Formula & Space group & expt. & Theory & Bulk modulus B0 [GPa] \\
\hline
CeRu4Sb12 & Im-3 & bulk modulus 96.6 GPa (filled skutterudite, single crystal, 4.2 K, ultrasonic phase comparison) & RPBE & 88 \\
B4C & Cm & B4C (R-3m): bulk modulus 247 GPa & r²SCAN & 245 \\
strontianite (SrCO3) & Pnma & bulk modulus 58 GPa (strontianite, isothermal, pressure derivative assumed 4, DAC compression) & PBE+D3, Reuss's bound, as under hydrostatic pressure & 58 \\
zircon-type YCrO4 & - & bulk modulus 136 GPa (zircon, powder, 300 K, high-pressure XRD) & PBE0 & 135 \\
chalcopyrite ZnSnAs2 & I-42d & - & B3LYP & 52 \\
C15 ZrFe2 & Fd-3m & bulk modulus 148.2 GPa (C15 Laves, polycrystal, corrected for porosity, ultrasonic pulse-echo) & optB88-vdW & 159 \\
AuGa2 & Fm-3m & - & B3LYP & 53 \\
fcc Ir & Fm-3m & bulk modulus 383 GPa (fcc, powder, 300 K, diamond-anvil cell x-ray diffraction) & BLYP & 295 \\
zircon-type LuPO4 & - & bulk modulus 169.3 GPa (Hill average of elastic constants measured by Brillouin scattering) & PBE, Reuss's bound, as under hydrostatic pressure & 135 \\
W5B21 & P63/m & - & LDA & 306 \\
calcite CaCO3 & R-3c & bulk modulus 70.2 GPa (calcite, isotropic polycrystalline average) & optB88-vdW, Reuss's bound, as under hydrostatic pressure & 78 \\
AlB2-type TiB2 & - & bulk modulus 251 GPa (298 K, adiabatic) & PET-OMAD, Reuss's bound at 300 K, on a structure that the potential relaxed and DFT didn't & 232 \\
Nb2CAs MAX phase & - & bulk modulus 224 GPa (MAX phase) & BLYP & 181 \\
carobbiite (KF) & - & bulk modulus 30.7 GPa (298 K, compressibility) & r²SCAN0 & 36 \\
beta-Ga2O3 & C2/m & bulk modulus 202 GPa (β) & r²SCAN+rVV10 & 186 \\
Ta4AlC3 & P63/mmc & bulk modulus 261 GPa (high-pressure X-ray diffraction) & revPBE+D3 & 256 \\